{"formula": "MgMn3Te4", "sg": "P-4m2", "xc": "PBEsol", "largest atomic spin magnetic moment [Bohr magnetons]": 4.037}
{"formula": "(1 1 0)-oriented beta-cristobalite silica surface", "sg": "I-42d, tetragonal", "case": "8.9 Å thick film", "xc": "PBE0@PBE", "calculated smallest direct gap [eV]": 6.295, "measured": "bulk SiO2 (P42/mnm): optical gap 8.75 eV (single crystal, 290 K, optical absorption threshold)"}
{"formula": "SrIrO3", "sg": "Cmcm", "case": "neutral Ir vacancy, 30-atom cell, from the pure elements", "xc": "RPBE", "remark": "doubtful: it includes the strain energy of another functional's geometry", "E_f [eV]": 1.90}
{"formula": "InAlPAs", "sg": "P3m1", "xc": "HSE06@PBE", "calculated band gap [eV]": 1.59}